According to MACE-MPA-0 (machine-learned potential), hexagonal CuTi (space group P$\bar{6}$m2, hexagonal) has an elastic constant C$_{11}$ of 128.9 GPa, an elastic constant C$_{12}$ of 153.9 GPa, an elastic constant C$_{13}$ of 86.10 GPa, an elastic constant C$_{33}$ of 188.0 GPa and an elastic constant C$_{44}$ of 23.05 GPa.
According to PET-OMat-S (machine-learned potential), trigonal ordered Si$_{0.5}$Ge$_{0.5}$ (space group P3m1, trigonal) (+3.6% strain applied along the [11$\bar{2}$0] axis) has a V/N of 22 Å³ per atom.
According to LDA, a sheet of GeSb2Te4 (remark: doubtful) has a m$_{e}$* of 0.09 mₑ.
At the GGA-PBE level, rutile HfO2 (space group P42/mnm) shows a V/N of 13 Å³ per atom. Experiment gives HfO2 (P21/c) a volume of 11.53 Å³/atom (diffraction).
According to GGA-PBE, zinc-blende cobalt mononitride (-1.2% strain applied along the [111] axis) (remark: without LO-TO splitting) has a highest-frequency Γ mode without LO–TO splitting of 620 cm⁻¹.
At the PBE+D3(BJ)-ATM level, tetragonal silicon carbide (SiC) (space group I$\bar{4}$m2, tetragonal) (+2% (001) biaxial strain) (remark: doubtful) shows a strain energy of 5.514 meV/atom.
According to HSE06@PBE, cubic zinc sulfate (ZnSO$_{4}$) (space group F$\bar{4}$3m, cubic) (at 4.5 GPa) has a calculated min. direct gap of 6.890 eV.
According to r²SCAN+D3(BJ), monoclinic ordered W$_{0.5}$Mo$_{0.5}$S$_{1.5}$Se$_{0.5}$ (space group Cm, monoclinic) (-0.75% (100) biaxial strain) has a V/N of 18 Å³ per atom.
According to r²SCAN, MgZn5O6 (space group P3m1) (-2% uniaxial strain along [1-100]) has a V/N of 12 Å³ per atom.
At the MACE-MPA-0 (machine-learned potential) level, orthorhombic Sn$_{2}$PtPd (space group Pmn2$_{1}$, orthorhombic) shows a formation enthalpy of -0.5 eV/atom.
According to r²SCAN, hexagonal Zr$_{3}$Sn$_{3}$P$_{5}$N$_{3}$ (space group P$\bar{6}$, hexagonal) has a V/N of 24 Å³ per atom.
According to GGA-PBE, rhombohedral FeCr$_{3}$Si$_{4}$ (space group R3, rhombohedral) (+1.2% (0001) biaxial strain) has a V/N of 12 Å³ per atom.
At the GGA-PBE level, tetragonal HfTiCN (space group P4/mmm, tetragonal) (+2.25% (001) biaxial strain) shows a DOS within ~0.2 eV of E$_{F}$ of 0.305 states/eV per atom, an average Fermi velocity of 6.495 10⁵ m/s, a strain energy of 20.48 meV/atom and an average in-plane stress (σ$_{xx}$ + σ$_{yy}$)/2 (tensile > 0) of 12.70 GPa.
At the rev-vdW-DF2 level, rhombohedral AuPd (space group R$\bar{3}$m, rhombohedral) (+1.2% strain applied along the [1$\bar{1}$00] axis) (remark: doubtful: the average over energy may be far from the value at the Fermi level itself, and can even change the other way) shows a DOS within ~0.2 eV of E$_{F}$ of 0.675 states/eV per atom.
According to GGA-PBE, shandite-type Sn$_{2}$Co$_{3}$S$_{2}$ (+1.5% (10$\bar{1}$0) biaxial strain) has a net magnetic moment μ of 0.1 μB/atom. Experiment gives unstrained Sn2Co3S2 (shandite, R-3m) a saturation moment per atom of 0.1329 μB (magnetometry).
At the PBE+U level, orthorhombic Ti$_{2}$Ni$_{2}$MgO$_{8}$ (space group Cmce, orthorhombic) shows a net magnetic moment μ of 0.2 μB/atom.
According to rev-vdW-DF2, CdCl2-type cobalt chloride (-0.75% (0001) biaxial strain) has a net magnetic moment μ of 1.0 μB/atom.
At the r²SCAN level, marcasite-type ruthenium diarsenide (space group Pnnm, orthorhombic) shows a hole eff. mass (directional harmonic avg.) of 0.292 mₑ.
At the GGA-PBE level, trigonal PbSi$_{3}$Ge$_{4}$ (space group P3m1, trigonal) shows a V/N of 24 Å³ per atom.
At the GGA-PBEsol level, hexagonal AlNi$_{4}$As$_{3}$ (space group P$\bar{6}$m2, hexagonal) shows a lattice parameter along the a axis of 3.607 Å, a c of 9.764 Å, a volumetric mass density of 7.341 g/cm3 and a mean NN distance of 2.389 Å.
At the r²SCAN+D3(BJ) level, Ga2SeS (space group P63mc) (-0.5% biaxial strain in the (0001) plane) shows a perpendicular strain ε$_{⊥}$ along the (0001) normal of 0.245 %.
At the GGA-PBE level, trigonal ordered Mg$_{0.5}$Cd$_{0.5}$Se$_{0.75}$Te$_{0.25}$ (space group P3m1, trigonal) shows a m$_{e}$* of 0.12 mₑ.
According to rVV10, tetragonal Ti$_{2}$CS$_{2}$ (space group I4/mmm, tetragonal) (remark: without LO-TO splitting) has a highest-frequency Γ mode without LO–TO splitting of 545 cm⁻¹.
At the vdW-DF level, trigonal Ge$_{2}$V$_{2}$O$_{5}$ (space group P$\bar{3}$m1, trigonal) shows a V/N of 13 Å³ per atom.